First-principles data

Calculations on tetragonal ZnCo$_{2}$Lu$_{3}$ (space group P4/mmm, #123) with LDA+U yield a net moment of 0.00 μB per atom.

With PBEsol, we obtain for tetragonal ordered Mo$_{0.25}$W$_{0.75}$Co$_{2}$ (space group P$\bar{4}$m2, #115) a net moment of 0.12 μB per atom.

With PBEsol, we obtain for NaFeF6 (space group R-3) a net moment of 0.38 μB per atom.

With r2SCAN, we obtain for orthorhombic PtCoMnHf (space group Pmmm, #47) a net moment of 1.00 μB per atom.

With PBEsol, we obtain for tetragonal CoUAs$_{2}$ (space group P4/nmm, #129) a net moment of 0.48 μB per atom. When CoUAs2 (P4/nmm) is measured, the net moment is 0.45 μB/atom (roughly).

With PBEsol+SOC, we obtain for tetragonal In$_{3}$Cr$_{4}$Hf (space group P4/mmm, #123) a net moment of 1.27 μB per atom.

With PBEsol, we obtain for tetragonal FeMnGe$_{2}$ (space group P4/mmm, #123) a net moment of 0.17 μB per atom.

With PBEsol, we obtain for tetragonal ordered MnIn$_{0.2}$Al$_{0.8}$ (space group P4/mmm, #123) a net moment of 1.15 μB per atom.

With PBEsol+U, we obtain for cubic perovskite NiAgF$_{3}$ a net moment of 0.00 μB per atom.

With HSE03, we obtain for orthorhombic Co$_{2}$SrO$_{3}$ (space group Cmmm, #65) (remark: doubtful) a net moment of 0.60 μB per atom.

With LDA, we obtain for orthorhombic Mn$_{2}$KBr$_{7}$ (space group Cmmm, #65) (remark: not the ground state) a net moment of 0.80 μB per atom.

Calculations on hexagonal AuMn$_{3}$W$_{2}$ (space group P6$_{3}$/mmc, #194) with PBEsol yield a net moment of 0.23 μB per atom.

Calculations on tetragonal Cu$_{2}$PtFe (space group I$\bar{4}$m2, #119) with HSEsol yield a net moment of 0.95 μB per atom.

Calculations on rhombohedral RhCaF$_{6}$ (space group R$\bar{3}$, #148) with LDA yield a net moment of 0.12 μB per atom.

Calculations on Cr5NiTe8 (space group P2/m) with OFR2 yield a net moment of 1.20 μB per atom.

With HSEsol, we obtain for Mn3In2Si (space group Cmmm) (remark: doubtful: the cells may differ in a second way, such as a distortion that only some of them made, so their differences needn't come from the stated change) a net moment of 2.04 μB per atom.

With HSE06+D3(BJ), we obtain for hexagonal VMo$_{3}$Se$_{8}$ (space group P$\bar{6}$m2, #187) a net moment of 0.08 μB per atom.

With PBEsol, we obtain for cubic ordered MnSe$_{0.75}$S$_{0.25}$ (space group P$\bar{4}$3m, #215) (remark: not the ground state) a net moment of 2.40 μB per atom.

Calculations on tetragonal Al$_{3}$Co$_{2}$Ni (space group I4/mmm, #139) with PBEsol yield a net moment of 0.07 μB per atom.

Calculations on hexagonal CoMnGe (space group P6$_{3}$/mmc, #194) with LDA yield a net moment of 0.88 μB per atom. Experiment gives CoMnGe (P63/mmc) a saturation moment per atom of 0.9 μB (Ni2In type).

Calculations on rhombohedral SnIn$_{2}$MnO$_{6}$ (space group R3, #146) (biaxially strained by -1.5% in the (10$\bar{1}$0) plane) with r2SCAN yield a net moment of 0.50 μB per atom.

With r2SCAN, we obtain for orthorhombic In$_{2}$Ce (space group Cmmm, #65) a net moment of 0.00 μB per atom.

With N12, we obtain for Mn2CoAl (space group F-43m) (remark: doubtful) a net moment of 0.50 μB per atom. As measured, it has a saturation moment per atom of 0.5 μB (polycrystal, 5 K, SQUID magnetometry).

Calculations on full-Heusler SnCo$_{2}$Ti (biaxially strained by -1.5% in the (110) plane) with rSCAN yield a net moment of 0.50 μB per atom. Experiment gives unstrained SnCo2Ti (L2_1 Heusler, Fm-3m) a saturation moment per atom of 0.4925 μB (5 K, SQUID magnetometry).

With HSE06, we obtain for orthorhombic MnGaCu$_{2}$Se$_{4}$ (space group Ama2, #40) (remark: not the ground state) a net moment of 0.60 μB per atom.

With r2SCAN, we obtain for tetragonal Mn$_{5}$Pt$_{4}$ (space group I4/mmm, #139) (using the Pt$_{4}$Ni$_{5}$ cell parameters) a net moment of 2.17 μB per atom.

With BEEF-vdW, we obtain for tetragonal Ni$_{4}$Pd$_{4}$Fe (space group I4/mmm, #139) (+3% biaxial strain in (110), no Poisson relaxation) a net moment of 0.80 μB per atom.

Calculations on CrSiO3 (space group Pmma) with PBEsol+SOC (remark: not the ground state) yield a net moment of 0.80 μB per atom.

With PBEsol, we obtain for monoclinic In$_{5}$Al$_{3}$Pd$_{2}$Ce (space group Cm, #8) (+3% biaxial strain in (100), no Poisson relaxation) a net moment of 0.09 μB per atom.

With r2SCAN, we obtain for CaFeOTe (space group P21/m) (-2% biaxial strain in the (001) plane) a net moment of 0.00 μB per atom.

With HSE06, we obtain for hexagonal CuPdCo$_{4}$ (space group P$\bar{6}$, #174) (-0.8% uniaxial deformation along [11$\bar{2}$0]) (remark: doubtful: the cells may be in different spin or electronic states, so their differences needn't come from the stated change) a net moment of 1.39 μB per atom.

Calculations on Co2Ru2GeSi (space group P4mm, no. 99) with r2SCAN yield a net moment of 0.77 μB per atom.